At the r2SCAN level, Ag2MgGeS4 [Pmn21, #31] shows a highest phonon frequency ω_max of 420 cm-1, a frequency of the highest longitudinal optical (LO) mode at the Γ point of 417 cm-1, a DOS-weighted average phonon frequency ωav of 199 cm-1, a Debye temperature ΘD based on the mean phonon frequency ⟨ω⟩ of 381 K, a width of the widest forbidden frequency range between phonon bands of 24 cm-1 and an energy of zero-point lattice vibrations of 37.0 meV/atom.

At the r2SCAN level, orthorhombic YAlO3 shows a highest phonon frequency ω_max of 762 cm-1, a frequency of the highest longitudinal optical (LO) mode at the Γ point of 762 cm-1, a DOS-weighted average phonon frequency ωav of 406 cm-1, a Debye temperature ΘD based on the mean phonon frequency ⟨ω⟩ of 779 K, a width of the widest forbidden frequency range between phonon bands of 0 cm-1 and an energy of zero-point lattice vibrations of 75.5 meV/atom.

According to r2SCAN, Sr2PtScO6 [C2/m, #12] (remark: has imaginary modes; may be too low, without LO-TO splitting) has a highest phonon frequency ω_max of 782 cm-1.

According to r2SCAN+rVV10, Bi2Sb2S3 [R-3m, #166] (remark: may be too low, without LO-TO splitting) has a highest phonon frequency ω_max of 251 cm-1.

According to r2SCAN, Zr3Zn3C [Fd-3m, #227] has a highest phonon frequency ω_max of 563 cm-1, a DOS-weighted average phonon frequency ωav of 207 cm-1, a Debye temperature ΘD based on the mean phonon frequency ⟨ω⟩ of 398 K, a width of the widest forbidden frequency range between phonon bands of 221 cm-1, an energy of zero-point lattice vibrations of 38.6 meV/atom and a gravimetric heat capacity at constant volume (298 K) of 0.327 J/(g K).

At the r2SCAN+rVV10 level, Sr3B2Se6 [C2/c] shows a highest phonon frequency ω_max of 769 cm-1, a frequency of the highest longitudinal optical (LO) mode at the Γ point of 769 cm-1, a DOS-weighted average phonon frequency ωav of 209 cm-1, a Debye temperature ΘD based on the mean phonon frequency ⟨ω⟩ of 402 K, a width of the widest forbidden frequency range between phonon bands of 287 cm-1 and an energy of zero-point lattice vibrations of 39.0 meV/atom.

At the r2SCAN+rVV10 level, Cd5Te4Se [P3m1, #156] shows a highest phonon frequency ω_max of 192 cm-1, a DOS-weighted average phonon frequency ωav of 104 cm-1, a Debye temperature ΘD based on the mean phonon frequency ⟨ω⟩ of 200 K, a width of the widest forbidden frequency range between phonon bands of 0 cm-1, an energy of zero-point lattice vibrations of 19.4 meV/atom and a gravimetric heat capacity at constant volume (298 K) of 0.211 J/(g K).

At the r2SCAN level, Ba6Sc2W3O18 [R-3m, #166] shows a highest phonon frequency ω_max of 864 cm-1, a frequency of the highest longitudinal optical (LO) mode at the Γ point of 864 cm-1, a DOS-weighted average phonon frequency ωav of 315 cm-1, a Debye temperature ΘD based on the mean phonon frequency ⟨ω⟩ of 604 K, a width of the widest forbidden frequency range between phonon bands of 27 cm-1 and an energy of zero-point lattice vibrations of 58.5 meV/atom.

According to r2SCAN+U+rVV10, C10H18MnN4O10 [C2/m] has a highest phonon frequency ω_max of 3489 cm-1 and a frequency of the highest longitudinal optical (LO) mode at the Γ point of 3487 cm-1.

At the r2SCAN+rVV10 level, alpha-Li2Te2O5 shows a highest phonon frequency ω_max of 818 cm-1, a frequency of the highest longitudinal optical (LO) mode at the Γ point of 818 cm-1, a DOS-weighted average phonon frequency ωav of 354 cm-1, a Debye temperature ΘD based on the mean phonon frequency ⟨ω⟩ of 680 K, a width of the widest forbidden frequency range between phonon bands of 10 cm-1 and an energy of zero-point lattice vibrations of 65.9 meV/atom.

According to r2SCAN+U, CuFe2(AsO4)2(OH)2 [P-1, #2] has a highest phonon frequency ω_max of 3612 cm-1, a frequency of the highest longitudinal optical (LO) mode at the Γ point of 3612 cm-1, a DOS-weighted average phonon frequency ωav of 547 cm-1, a Debye temperature ΘD based on the mean phonon frequency ⟨ω⟩ of 1049 K, a width of the widest forbidden frequency range between phonon bands of 2605 cm-1 and an energy of zero-point lattice vibrations of 101.6 meV/atom.

According to r2SCAN, BaPtRuO6 [P312, #149] (remark: may be too low, without LO-TO splitting) has a highest phonon frequency ω_max of 666 cm-1.

At the r2SCAN+rVV10 level, YTe3 [Cmcm, #63] shows a highest phonon frequency ω_max of 161 cm-1, a DOS-weighted average phonon frequency ωav of 105 cm-1, a Debye temperature ΘD based on the mean phonon frequency ⟨ω⟩ of 201 K, a width of the widest forbidden frequency range between phonon bands of 0 cm-1, an energy of zero-point lattice vibrations of 19.5 meV/atom and a gravimetric heat capacity at constant volume (298 K) of 0.207 J/(g K). Experiment gives it a Debye temperature of 183.8 K (single crystal, calorimetric, relaxation calorimetry).

At the r2SCAN level, Cu2GaAlSe4 [I-42m, #121] shows a highest phonon frequency ω_max of 376 cm-1, a frequency of the highest longitudinal optical (LO) mode at the Γ point of 376 cm-1, a DOS-weighted average phonon frequency ωav of 171 cm-1, a Debye temperature ΘD based on the mean phonon frequency ⟨ω⟩ of 328 K, a width of the widest forbidden frequency range between phonon bands of 81 cm-1 and an energy of zero-point lattice vibrations of 31.8 meV/atom.

At the r2SCAN level, cubic Laves phase NbCr2 shows a highest phonon frequency ω_max of 408 cm-1, a DOS-weighted average phonon frequency ωav of 214 cm-1, a Debye temperature ΘD based on the mean phonon frequency ⟨ω⟩ of 410 K, a width of the widest forbidden frequency range between phonon bands of 0 cm-1, an energy of zero-point lattice vibrations of 39.7 meV/atom and a gravimetric heat capacity at constant volume (298 K) of 0.346 J/(g K). In experiments on it, the Debye temperature is 453.9 K (from elastic constants, from measured elastic moduli).

At the r2SCAN level, LaV3O9 [C2221, #20] shows a highest phonon frequency ω_max of 1044 cm-1, a frequency of the highest longitudinal optical (LO) mode at the Γ point of 1039 cm-1, a DOS-weighted average phonon frequency ωav of 390 cm-1, a Debye temperature ΘD based on the mean phonon frequency ⟨ω⟩ of 748 K, a width of the widest forbidden frequency range between phonon bands of 102 cm-1 and an energy of zero-point lattice vibrations of 72.6 meV/atom.

At the r2SCAN level, BaSn2O3 [C2/c, #15] shows a highest phonon frequency ω_max of 672 cm-1 and a frequency of the highest longitudinal optical (LO) mode at the Γ point of 672 cm-1.

At the r2SCAN level, Ta6Ni16Si7 G phase shows a highest phonon frequency ω_max of 459 cm-1, a DOS-weighted average phonon frequency ωav of 233 cm-1, a Debye temperature ΘD based on the mean phonon frequency ⟨ω⟩ of 448 K, a width of the widest forbidden frequency range between phonon bands of 37 cm-1, an energy of zero-point lattice vibrations of 43.4 meV/atom and a gravimetric heat capacity at constant volume (298 K) of 0.289 J/(g K).

At the r2SCAN level, Sr2NCl [R-3m] shows a highest phonon frequency ω_max of 452 cm-1, a frequency of the highest longitudinal optical (LO) mode at the Γ point of 452 cm-1, a DOS-weighted average phonon frequency ωav of 182 cm-1, a Debye temperature ΘD based on the mean phonon frequency ⟨ω⟩ of 349 K, a width of the widest forbidden frequency range between phonon bands of 16 cm-1 and an energy of zero-point lattice vibrations of 33.8 meV/atom.

At the r2SCAN level, sodalite-type Sr4Al6O12Se shows a highest phonon frequency ω_max of 949 cm-1, a DOS-weighted average phonon frequency ωav of 400 cm-1, a Debye temperature ΘD based on the mean phonon frequency ⟨ω⟩ of 767 K, a width of the widest forbidden frequency range between phonon bands of 102 cm-1, an energy of zero-point lattice vibrations of 74.4 meV/atom and a gravimetric heat capacity at constant volume (298 K) of 0.528 J/(g K).

According to r2SCAN, DySCl [P21/c] has a highest phonon frequency ω_max of 352 cm-1, a frequency of the highest longitudinal optical (LO) mode at the Γ point of 352 cm-1, a DOS-weighted average phonon frequency ωav of 173 cm-1, a Debye temperature ΘD based on the mean phonon frequency ⟨ω⟩ of 332 K, a width of the widest forbidden frequency range between phonon bands of 0 cm-1 and an energy of zero-point lattice vibrations of 32.2 meV/atom.

At the r2SCAN+rVV10 level, In4GeSb2Te [I-42m, #121] (remark: may be too low, without LO-TO splitting) shows a highest phonon frequency ω_max of 236 cm-1.

At the r2SCAN level, Na2Zn(SeO4)2·2H2O [P-1, #2] shows a highest phonon frequency ω_max of 3443 cm-1, a frequency of the highest longitudinal optical (LO) mode at the Γ point of 3443 cm-1, a DOS-weighted average phonon frequency ωav of 648 cm-1, a Debye temperature ΘD based on the mean phonon frequency ⟨ω⟩ of 1244 K, a width of the widest forbidden frequency range between phonon bands of 1529 cm-1 and an energy of zero-point lattice vibrations of 120.6 meV/atom.

At the r2SCAN+U level, ScV2O6 [Cm] shows a highest phonon frequency ω_max of 952 cm-1, a frequency of the highest longitudinal optical (LO) mode at the Γ point of 949 cm-1, a DOS-weighted average phonon frequency ωav of 395 cm-1, a Debye temperature ΘD based on the mean phonon frequency ⟨ω⟩ of 758 K, a width of the widest forbidden frequency range between phonon bands of 47 cm-1 and an energy of zero-point lattice vibrations of 73.5 meV/atom.